Calculations on a neutral missing N atom (next to 2 Nb and 4 V) in triclinic Nb2V2CN3 in #1 (32-atom cell) with PBE yield a density of states within about 0.4 eV of the Fermi level of 0.511 states/eV per atom.
With PBE, we obtain for Bi replacing Sn in hexagonal NaSnP in #186 (1 in 8) a substitution energy of 0.8 eV.
Calculations on a neutral missing Y atom in cubic YB6 in #221 (28-atom cell) with LDA yield a density of states within about 0.4 eV of the Fermi level of 0.062 states/eV per atom.
With PET-OMat-S (machine-learned potential), we obtain for orthorhombic ordered PtGe0.5Si0.5 in #31 (remark: without LO-TO splitting) a highest zone-center phonon frequency of 385 cm-1.
Calculations on a (110)-oriented surface of alpha-W (4.5 Å film) with PBEsol yield a mean distance to the nearest neighbour of 2.601 Å, a distance between the film's outermost nuclei of 2.069 Å and a shortest distance between two atoms of 2.601 Å.
Calculations on rhombohedral SnBiSbTe4 in #160 with LDA yield a volume of 32 Å³/atom.
With r2SCAN, we obtain for Ni2Pt4Si3 in Amm2 a density of states within about 0.4 eV of the Fermi level of 0.260 states/eV per atom.
With PBE, we obtain for S substituting for P (next to 3 B and 1 Ga) in GaBP2 in R3m (under +1.6% of biaxial strain in the (0001) plane ({111} on the underlying cubic axes), 1 in 14) a lattice constant a of 3.602 Å, a lattice constant c of 17.59 Å, a mean distance from the doped site to its 4 nearest neighbours of 2.438 Å and a change in volume per atom of -0.293 %.
Calculations on ε-Au3In with PBEsol yield a lattice constant a of 4.701 Å, a lattice constant b of 5.909 Å, a lattice constant c of 5.153 Å, a density of 16.37 g/cm³, a mean distance to the nearest neighbour of 2.902 Å and a shortest distance between two atoms of 2.899 Å. Experiment gives it a = 4.746, b = 5.864, c = 5.168 Å (X-ray diffraction, on the paper's own axes).
Calculations on a (11-20)-oriented surface of CuPt-ordered In0.5Ga0.5Sb (4.5 Å film) with PBE+D3 yield an electron affinity of 3.9 eV.
With PBEsol+D3(BJ), we obtain for a (11-20)-oriented surface of hexagonal ZnS (3.8 Å film) an ionization energy of 6.3 eV. Experimentally, ZnS (phase not stated) has an ionisation energy of 7.5 eV.
Calculations on the (110) surface of MgCdSe2 in I-42d (4.2 Å film) with PBE0@PBE yield an ionization energy of 7.1 eV.
Calculations on a (100)-oriented surface of tetragonal HfO2 (3.6 Å film) with PBEsol yield a computed band gap of 3.8 eV. Experiment gives bulk HfO2 (phase not stated) a band gap of 5.78 eV.
Calculations on a (10-10)-oriented surface of hexagonal Pd2Si (22.4 Å film) with revPBE yield a density of states within about 0.2 eV of the Fermi level of 0.226 states/eV per atom.
With r2SCAN, we obtain for neutral antisite Zn on the vanadium sublattice in monoclinic ZnV2O6 in #5 (36-atom cell, from the pure elements) (remark: doubtful: it includes the strain energy of another functional's geometry) a formation energy of 9.5 eV.
With r2SCAN, we obtain for a (100)-oriented surface of tetragonal BaIn4 in #139 (7.4 Å film) (remark: doubtful: it includes the strain energy of another functional's geometry) a surface energy of 0.6 J/m2.
With PBE, we obtain for a (100)-oriented surface of tetragonal MgGaN in #129 (7.9 Å film) a work function of 3.6 eV.
Calculations on monoclinic MgSn5O6 in #8 with r2SCAN+rVV10 (remark: doubtful: it includes the strain energy of another functional's geometry) yield a formation energy of -1.6 eV/atom.
With PBE, we obtain for triclinic SnGe4Si7 in #1 (remark: doubtful) a computed widest gap near the Fermi level of 0.238 eV and a computed gap between filled and empty levels of 0.238 eV.
Calculations on In replacing Ti in orthorhombic ordered Hf0.5Ti0.5O2 in #26 (1 in 4) with vdW-DF yield a computed widest gap near the Fermi level of 3.294 eV and a computed gap between filled and empty levels of 0.099 eV. Measurements on Hf0.5Ti0.5O2 (orthorhombic, Pbcn) find an optical gap of 3.42 eV (film, annealed, indirect allowed transition, XPS Hf:Ti 0.38:0.62, optical absorption).
Calculations on a (11-20)-oriented surface of rhombohedral ordered Ga0.2Al0.8Sb in #160 (8.7 Å film) with LDA (remark: doubtful: it includes the strain energy of another functional's geometry) yield a surface energy of 0.7 J/m2.
Calculations on the (010) surface of TiVO4 in Pc (4.6 Å film) with PBEsol yield a density of states within about 0.2 eV of the Fermi level of 0.345 states/eV per atom, a spin polarisation near the Fermi level of 99.15 % and a largest spin moment on one atom of 0.642 μB.
With PBE, we obtain for SrY2B2O7 in R32 (remark: doubtful: it includes the strain energy of another functional's geometry) a formation energy of -2.9 eV/atom.
Calculations on a nanosheet of MoW2S3Se3 with PBEsol (remark: doubtful) yield an ionization energy of 5.9 eV.